With vdW-DF3-opt2, we obtain for Cs1 O1 Rb1 (space group R-3m) a density of 4.38 g/cm³ and an energy above competing phases of 13 meV/atom.
With DFT-PBE, we obtain for RhSn4 (space group I4/mmm) a net moment of 0.00 μB/atom.
With PBEsol+DMFT at 600 K with a fixed double counting, we obtain for B1 Fe2 S1 (space group P63/mmc) (double counting: fixed, kelvin: 600) a magnetic ions' share of the states at the poorer edge of the gap by DMFT, taken as 0 if there is no gap or a wide band sets it of 0.0 % and a mean lasting moment of the Fe atoms by DMFT of 1.3 μB.
Calculations on Be1 Os2 V1 (space group Fm-3m) with DFT-r2SCAN yield an energy of formation of -0.31 eV/atom.
Calculations on H4 I7 N1 (space group R3m) with DFT-r2SCAN yield an energy of formation of -0.17 eV/atom.
Calculations on Nd3 O7 Sb1 (space group Cmcm) with r2SCANh yield a density of 6.92 g/cm³ and an energy above competing phases of -70 meV/atom.
Calculations on Ba3 Cl4 Cs2 Ge1 (space group Cmmm) with HSEsol yield a net moment of 0.00 μB/atom.
With DFT-r2SCAN, we obtain for La1 Mg1 O6 Ru1 Sr1 (space group R3) an energy of formation of -2.69 eV/atom.
Calculations on Be1 Ca1 O4 Si1 (space group Cc) with DFT-r2SCAN yield a density of 3.05 g/cm³ and a cohesive energy of 6.31 eV/atom.
Calculations on Ca2Fe2O5 (space group Ima2) with DFT-PBE yield an energy of formation of -2.08 eV/atom. Experimentally, Ca2Fe2O5 (Pnma) has a formation enthalpy of -2130.1 kJ/mol (298 K).
With DFT-PBE, we obtain for Ru7 Sb6 U4 (space group Im-3m) a largest atomic moment of 1.86 μB, a magnetisation of 0.00 T, a size of the spin polarisation at Fermi level of 0.0 % and a lead of parallel spins over the best other order of -5 meV per magnetic atom.
Calculations on O6 Pa2 Sr1 (space group C2/m) with DFT-r2SCAN yield a theoretical least direct gap of 3.55 eV.
With DFT-PBE, we obtain for Br6 Rb3 Sc1 (space group P21/c) a density of 3.30 g/cm³, an energy above competing phases of -1 meV/atom and a cohesive energy of 3.26 eV/atom.
Calculations on Na2AcCmTe4 (space group I-4m2) with DFT-r2SCAN yield a volume of 35.1 Å³/atom.
With DFT-HSE06, we obtain for In2AlI7 (space group P1) a theoretical band gap of 2.82 eV.
Calculations on Cr1 Li1 Te2 (space group Fd-3m) with DFT-r2SCAN yield a net moment of 0.75 μB/atom.
With r2SCAN+U, we obtain for Br4 Cr1 Cs2 (space group I4/mmm) a theoretical band gap of 2.59 eV.
Calculations on Cl6 Cs2 Hg1 Mn1 (space group P4/mbm) with DFT-r2SCAN yield a volume of 29.4 Å³/atom.
Calculations on O13 V6 (space group C2/m) with DFT-r2SCAN yield a density of 3.95 g/cm³, an energy above competing phases of -11 meV/atom, a cohesive energy of 6.01 eV/atom and a states at Fermi level of 0.23 per eV per atom. Experimentally, O13 V6 (C2/m) has a density of 3.91 g/cm³.
Calculations on Ba1 C1 Cr1 N4 Pa2 (space group Immm) with DFT-r2SCAN yield a volume of 14.3 Å³/atom.
With r2SCAN+rVV10, we obtain for CaAgN (space group I4/mmm) an energy of formation of -0.48 eV/atom.
With DFT-r2SCAN, we obtain for In1 Lu1 Ni1 (space group P-62m) a volume of 19.0 Å³/atom.
With DFT-HSE06, we obtain for B2 F2 O3 Sr1 (space group Pmn21) a theoretical band gap of 7.08 eV.
Calculations on Br1 Ir1 Se1 (space group P21/m) with r2SCAN+D4 yield a density of 8.47 g/cm³ and an energy above competing phases of 41 meV/atom.
Calculations on Cu1 Dy1 S2 (space group P3m1) with vdW-DF3-opt2 yield a volume of 20.0 Å³/atom. In experiments on Cu1 Dy1 S2 (Pnma), the volume is 20.95 Å³/atom (diffraction).
Calculations on ordered TlSe0.5S0.5 (space group Fmmm) with r2SCAN+rVV10 yield a density of 7.96 g/cm³, an energy above competing phases of 4 meV/atom and a cohesive energy of 2.97 eV/atom.
Calculations on Tl6ThI10 (space group C2/m) with DFT-r2SCAN yield a density of 5.40 g/cm³, an energy above competing phases of 5 meV/atom and a cohesive energy of 2.77 eV/atom.
With DFT-r2SCAN, we obtain for B2 Re1 Ta2 (space group P4/mbm) a net moment of 0.00 μB/atom.
Calculations on Rb2MnS2 (space group Ibam) with DFT-PBE yield a largest atomic moment of 3.81 μB, a magnetisation of 0.00 T and a lead of parallel spins over the best other order of -275 meV per magnetic atom.
Calculations on RbInS2 (space group I4/mcm) with DFT-HSE06 yield a theoretical least direct gap of 3.25 eV.
Calculations on CsRb2Tl2Br5 (space group Immm) with r2SCAN+rVV10 yield a net moment of 0.00 μB/atom.
With rev-vdW-DF2, we obtain for TlSe-type In0.5Ga0.5Te a volume of 29.9 Å³/atom.